NdAuPb in P6<sub>3</sub>mc; r2SCAN+D3(BJ) (remark: doubtful: it includes the strain energy of another functional's geometry); formation energy: -0.74 eV per atom
C14 Laves phase YbMg<sub>2</sub>; DFT (PBEsol); formation energy: -0.09 eV per atom [experiment: formation enthalpy -41 kJ/mol (by high-temperature drop calorimetry)]
TiCoCu<sub>2</sub> in Pmmm; PW91 (remark: doubtful: it includes the strain energy of another functional's geometry); formation energy: -0.01 eV per atom
CdCuO2 in P3m1; DFT (PBEsol); formation energy: -0.71 eV per atom
SnSiGe<sub>2</sub> in P-4m2; SCAN (remark: doubtful: it includes the strain energy of another functional's geometry); formation energy: 0.08 eV per atom
SnMoSe<sub>4</sub> in P-6m2; DFT-LDA; formation energy: -0.29 eV per atom
ZrNbNi<sub>2</sub>Si<sub>4</sub> in Pmmm; DFT (PBE) (remark: doubtful: it includes the strain energy of another functional's geometry); formation energy: -0.23 eV per atom
FePtNi in P3m1; SCAN (remark: doubtful: it includes the strain energy of another functional's geometry); formation energy: -0.17 eV per atom
InGaN<sub>2</sub> in P-4m2; PET-MAD-S 1.6 (machine-learned potential); formation energy: -0.34 eV per atom
MoSSe in P6<sub>3</sub>mc; optB88-vdW; formation energy: -0.88 eV per atom
CdZnTe2 in P3m1; r2SCAN meta-GGA (remark: doubtful: it includes the strain energy of another functional's geometry); formation energy: -0.54 eV per atom
Si3CGe2 in Cm; SCAN (remark: doubtful: it includes the strain energy of another functional's geometry); formation energy: 0.28 eV per atom
CoCuSn<sub>2</sub> in P-3m1; MACE-MPA-0 (machine-learned potential); formation energy: -0.03 eV per atom
SnCdSeTe in P4mm; PET-OMat-S (machine-learned potential); formation energy: -0.37 eV per atom
IrNiSi in F-43m; DFT (PBE); formation energy: 0.02 eV per atom
ordered InTe0.25Se0.25S0.5 in #6; rSCAN (remark: doubtful: it includes the strain energy of another functional's geometry); formation energy: -0.58 eV per atom
Ti<sub>2</sub>MoFe in P2/m; DFT (PBEsol); formation energy: -0.09 eV per atom
SnW<sub>2</sub>S<sub>3</sub>Se<sub>3</sub>, nanosheet; rVV10 (remark: doubtful: it includes the strain energy of another functional's geometry); formation energy: -0.16 eV per atom
WSnS<sub>4</sub> in Cmmm; PET-OMat-S (machine-learned potential) (remark: doubtful: it relaxed to a cell whose proportions differ from the given one's by over 8%); formation energy: -0.23 eV per atom
Sn2SrCaTi4O12 in I4/mmm; MACE-MPA-0 (machine-learned potential); formation energy: -2.82 eV per atom
ZrMoN2 in P-6m2; PET-MAD-S 1.6 (machine-learned potential); formation energy: -1.07 eV per atom
MgSnS2 in P4/mmm; DFT (PBEsol); formation energy: -0.95 eV per atom
In<sub>3</sub>Al<sub>3</sub>As<sub>2</sub>Sb<sub>4</sub> in P3m1; DFT-LDA (remark: doubtful: it includes the strain energy of another functional's geometry); formation energy: -0.19 eV per atom
cubic perovskite CaNbO<sub>3</sub>; DFT (PBEsol); formation energy: -2.86 eV per atom